We ran r2SCAN on hexagonal BaHgSn (P6$_{3}$/mmc) and found that its magnetic moment is 0.00 μB per atom.
When CeMn2Si2 (I4/mmm) is calculated with r2SCAN, the density is 5.78 g/cm³, the energy above competing phases is -75 meV/atom, the cohesive energy is 4.56 eV/atom and the states at Fermi level is 1.10 per eV per atom.
We ran r2SCAN+rVV10 on orthorhombic RbMn$_{4}$AsSe$_{3}$ (Amm2) and found that its density is 4.16 g/cm³, its energy above competing phases is 40 meV/atom and its cohesive energy is 3.75 eV/atom.
When orthorhombic tin monoselenide (SnSe) (Immm) is calculated with r2SCAN, the volume is 27.5 Å³ per atom. Experimentally, SnSe (Fm-3m) has a volume of 27.27 Å³/atom (diffraction).
We ran r2SCAN on orthorhombic RbAgO$_{2}$ (Cmcm) and found that its computed least direct gap is 1.83 eV.
We ran r2SCAN on monoclinic magnesium silicon arsenide (MgSiAs$_{2}$) (P2$_{1}$) and found that its magnetic moment is 0.00 μB per atom.
We ran PBE on hexagonal silver(I,III) oxide (AgO) (P6$_{3}$/mmc) and found that its formation energy is 0.12 eV per atom. In the lab, AgO (P21/c) shows a formation enthalpy of -3 kcal/mol (298 K).
We ran r2SCAN on NbCo2Pt (I-4m2) and found that its largest atomic moment is 1.66 μB, its magnetisation is 0.49 T, its size of the spin polarisation at Fermi level is 29 % and its lead of parallel spins over the best other order is 30 meV per magnetic atom.